Computed values

At the DSH level, Cd3Zn3S4Se2 in P1 shows a calculated max. energy gap near EF of 2.822 eV and a calculated highest occupied to lowest unoccupied eigenvalue gap of 2.822 eV.
As measured, CdSiP2 (I-42d) has a band gap of 2.2 eV (chalcopyrite, 298 K). At the r2SCAN level, chalcopyrite CdSiP2 shows a calculated max. energy gap near EF of 1.606 eV and a calculated highest occupied to lowest unoccupied eigenvalue gap of 1.606 eV.
According to LDA, a neutral vacancy on the Te sublattice in Ga4TeSe3 in Pmn2_1 (simulation box of 32 atoms) has a calculated max. energy gap near EF of 0.214 eV and a calculated highest occupied to lowest unoccupied eigenvalue gap of 0.214 eV.
Experiment gives undoped SiC (21R, R3m) a band gap of 2.86 eV (4.2 K, indirect, exciton gap (exciton binding energy not added)). According to HSE06, a Sb-for-Si substitution (site 2 of 7) in 21R-SiC in R3m (dopant: Sb, 3.57%) has a calculated max. energy gap near EF of 2.487 eV and a calculated highest occupied to lowest unoccupied eigenvalue gap of 0.000 eV.
According to r2SCAN, a neutral native F interstitial in elpasolite Rb2NaInF6 (simulation box of 30 atoms) has a calculated max. energy gap near EF of 4.561 eV and a calculated highest occupied to lowest unoccupied eigenvalue gap of 1.773 eV.
Measurements on GaAl2N3 (alloy, P63mc) find a band gap of 4.87 eV (film, optical transmittance and reflectance). According to DD-r²SCANH, GaAl2N3 in P31m has a calculated max. energy gap near EF of 5.481 eV and a calculated highest occupied to lowest unoccupied eigenvalue gap of 5.481 eV.
When Ca3GeO (Imma) is measured, the optical gap is 0.8 eV (from a Tauc plot for a direct gap, at room temperature, by diffuse reflectance, on a pressed powder). At the M06-2X level, cubic antiperovskite Ca3GeO in Pm-3m shows a calculated max. energy gap near EF of 2.502 eV and a calculated highest occupied to lowest unoccupied eigenvalue gap of 2.502 eV.
At the HSE06 level, a P-for-O substitution (2-fold site) in SrV3O7 in Pmmn (sublattice concentration 1/28) shows a calculated max. energy gap near EF of 2.822 eV, a calculated highest occupied to lowest unoccupied eigenvalue gap of 2.822 eV, a total spin moment per cell of 11 Bohr magnetons and a maximum local spin moment of 0.775 Bohr magnetons.
According to r²SCAN+rVV10, a Cl-for-Se substitution (site 4 of 5) in Sn4Ge4S3Se5 in Pm (sublattice concentration 1/10) has a calculated max. energy gap near EF of 0.911 eV and a calculated highest occupied to lowest unoccupied eigenvalue gap of 0.000 eV.
According to PBEsol, a neutral vacancy on the F sublattice in InMnVF6 in P312 (simulation box of 27 atoms) (remark: doubtful) has a calculated max. energy gap near EF of 0.798 eV.
According to HSE06, Zn2SSe in Pmm2 has a calculated max. energy gap near EF of 2.772 eV and a calculated highest occupied to lowest unoccupied eigenvalue gap of 2.772 eV.
Experiment gives P (Cmce) a band gap of 0.33 eV (black phosphorus (orthorhombic), 4.4 K, scanning tunneling spectroscopy). According to HSE06+D3(BJ), black P in Cmce has a calculated max. energy gap near EF of 0.412 eV and a calculated highest occupied to lowest unoccupied eigenvalue gap of 0.412 eV.
At the r2SCAN level, a Se-for-Te substitution in Sc2MnTeO8 in Cmmm (sublattice concentration 1/4) shows a calculated max. energy gap near EF of 1.178 eV and a calculated highest occupied to lowest unoccupied eigenvalue gap of 1.178 eV.
At the B3LYP level, a Sb-for-S substitution (next to 3 Ba and 3 Ca) in Ba2CaS3 in P-3m1 (sublattice concentration 1/12) (remark: doubtful) shows a calculated max. energy gap near EF of 1.156 eV.
As measured, undoped Al2O3 (θ, C2/m) has a band gap of 7.4 eV. According to PBEsol0, a Ge-for-O substitution (site 2 of 3) in theta-Al2O3 (sublattice concentration 1/36) has a calculated max. energy gap near EF of 2.421 eV, a calculated highest occupied to lowest unoccupied eigenvalue gap of 2.326 eV, a total spin moment per cell of 2 Bohr magnetons and a maximum local spin moment of 0.544 Bohr magnetons.
At the DD-r²SCANH level, a Te-for-Se substitution in Pb5SnS5Se in P3m1 (sublattice concentration 1/4) shows a calculated max. energy gap near EF of 0.738 eV and a calculated highest occupied to lowest unoccupied eigenvalue gap of 0.738 eV.
According to DD-PBE0, a Ta-for-Lu substitution in Lu2Sn2O7 in Fd-3m (sublattice concentration 1/8) has a calculated max. energy gap near EF of 3.414 eV and a calculated highest occupied to lowest unoccupied eigenvalue gap of 3.414 eV.
At the MN12-SX level, a Ge-for-Si substitution (site 2 of 2) in PdSi3P4 in I-42m (sublattice concentration 1/12) shows a calculated max. energy gap near EF of 0.951 eV and a calculated highest occupied to lowest unoccupied eigenvalue gap of 0.951 eV.
According to HSE06, a neutral Se-on-Pt antisite defect (6-fold site) in Pt2AgSe3 in P-3m1 (simulation box of 36 atoms) has a calculated max. energy gap near EF of 0.309 eV and a calculated highest occupied to lowest unoccupied eigenvalue gap of 0.309 eV.
According to optB88-vdW, a neutral Al vacancy (site 2 of 5) in Al4As3Sb in Amm2 (48-atom cell) has a calculated max. energy gap near EF of 0.593 eV and a calculated highest occupied to lowest unoccupied eigenvalue gap of 0.000 eV.
When SnGe7 (alloy, Fd-3m) is measured, the band gap is 0.44 eV (film, 295 K, micro-photoluminescence peak of the direct band-edge emission). At the CAM-B3LYP level, SnGe7 in P-4m2 shows a calculated max. energy gap near EF of 2.299 eV and a calculated highest occupied to lowest unoccupied eigenvalue gap of 2.299 eV.
At the LAK level, the neutral Cu interstitial in KNaTiF6 in P312 (simulation box of 27 atoms) shows a calculated max. energy gap near EF of 1.855 eV and a calculated highest occupied to lowest unoccupied eigenvalue gap of 0.000 eV.
According to N12-SX, SbAlTe3 in P-1 has a calculated max. energy gap near EF of 0.386 eV and a calculated highest occupied to lowest unoccupied eigenvalue gap of 0.386 eV.
According to r²SCAN+rVV10, a Cl-for-S substitution (1-fold site) in PbN2S2 in P2_12_12_1 (sublattice concentration 1/16) has a calculated max. energy gap near EF of 1.053 eV and a calculated highest occupied to lowest unoccupied eigenvalue gap of 0.000 eV.